Calculated properties

At the r2SCANh level, BaIr2O5 (Imma) shows a net spin moment of 0.09 μ_B/atom. At the r2SCAN+U level, the cobalt vanadium oxide Co2V2O7 (C2/c) shows a crystallographic density Dx of 3.73 g cm⁻³ and an E_compound − E_competing phases of 10 meV/atom. According to r2SCAN+U, triclinic NiV2O6 has a crystallographic density Dx of 4.36 g cm⁻³ and an E_compound − E_competing phases of 0 meV/atom. At the r²SCAN level, Fe4Rh3Pd intermetallic (P4/mmm) shows a mean atomic volume of 13.5 Å^3/atom. At the HSE level, SrB4O7 (Pmn21) shows a calculated band-gap energy of 9.19 eV. Experimentally, it has an optical gap of 10.33 eV (orthorhombic Pmn21, optical absorption edge). At the the relaxation of a second structure type (r2SCAN) level, ZrAuAl intermetallic (F-43m) shows a DFT bandgap change ΔEg on going to the ZrBeSi-type phase of -0.74 eV and a volume change on transformation to the ZrBeSi-type structure of -11.3 %. At the r2SCAN+rVV10 level, NdAlBi2 intermetallic (I4/mcm) shows a crystallographic density Dx of 8.64 g cm⁻³, an E_compound − E_competing phases of 88 meV/atom and an electronic DOS g(EF) of 0.25 per eV per atom. At the r2SCAN+U level, the bismuth vanadium oxide Bi5V2O12 (C2) shows a formation energy per atom of -1.72 eV atom⁻¹. According to r2SCAN+U, the iron gallium oxide Fe3GaO6 (R-3m) has a mean atomic volume of 10.6 Å^3/atom. At the r²SCAN level, the titanium iron cobalt nitride Ti3FeCo2N (Fd-3m) shows a maximum on-site magnetic moment of 2.75 Bohr magnetons, a μ_0M_s of 0.59 T, a magnitude of the spin polarization at the Fermi level of 18 % and a ferromagnetic stabilization energy relative to the lowest competing magnetic order of 149 meV per magnetic atom. According to r²SCAN, Cs2SiH6 (Fm-3m) has a shear modulus G of 9 GPa and an E-modulus of 23 GPa. According to r2SCAN+U, the strontium vanadium oxide SrV2O4 (I41/amd) has a calculated band-gap energy of 1.14 eV. At the r2SCAN+U level, Mn2SiO4 (I-42d) shows a maximum on-site magnetic moment of 4.09 Bohr magnetons, a μ_0M_s of 0.00 T and a ferromagnetic stabilization energy relative to the lowest competing magnetic order of -48 meV per magnetic atom. Experimentally, Mn2SiO4 (tephroite, Pnma) has an ordered moment of 4.33 μB (single crystal, for Mn, 20 K, M2 site, antiferromagnetic component, in applied magnetic field, polarized neutron diffraction). At the r²SCAN level, the palladium silver germanide Pd3AgGe (P-1) shows a formation energy per atom of -0.34 eV atom⁻¹. According to r²SCAN, the beryllium aluminum carbide Be4Al4C5 (P-3m1) has a mean atomic volume of 9.3 Å^3/atom. According to r²SCAN, the barium ruthenium oxide Ba4Ru3O12 (R-3m) has a crystallographic density Dx of 6.68 g cm⁻³, an E_compound − E_competing phases of -21 meV/atom, a cohesive energy of 5.28 eV atom⁻¹ and an electronic DOS g(EF) of 0.44 per eV per atom. At the r²SCAN level, Ti2FeCoSi (R3m) shows a maximum on-site magnetic moment of 1.19 Bohr magnetons, a μ_0M_s of 0.00 T, a magnitude of the spin polarization at the Fermi level of 0.00 % and a ferromagnetic stabilization energy relative to the lowest competing magnetic order of -5 meV per magnetic atom. According to r²SCAN, the zinc hafnium molybdenum oxide ZnHfMoO6 (P2/c) has a formation energy per atom of -2.56 eV atom⁻¹. At the r2SCAN+U level, MnFe3In3GaO12 (P63/mmc) (remark: the magnetic order is undecided) shows a net spin moment of 0.00 μ_B/atom. At the HSE level, MnTiO3-II shows a calculated band-gap energy of 3.15 eV. According to the RPA on two polymorphs, β-PbF2 has a RPA correction to the energy relative to the starting structure of 0.0 meV/atom, an E_RPA − E_RPA(start) of 0.0 meV/atom and a RPA lowering of the energy relative to the starting structure of 0.0 meV/atom. At the r2SCAN+U level, the copper cobalt oxide Cu2Co2O3 (Amm2) shows a mean atomic volume of 12.4 Å^3/atom. At the r²SCAN level, Tb2Ru2O7 pyrochlore shows a mean atomic volume of 12.0 Å^3/atom. At the r²SCAN level, BeB2O4 (Cc) shows a formation energy per atom of -2.68 eV atom⁻¹.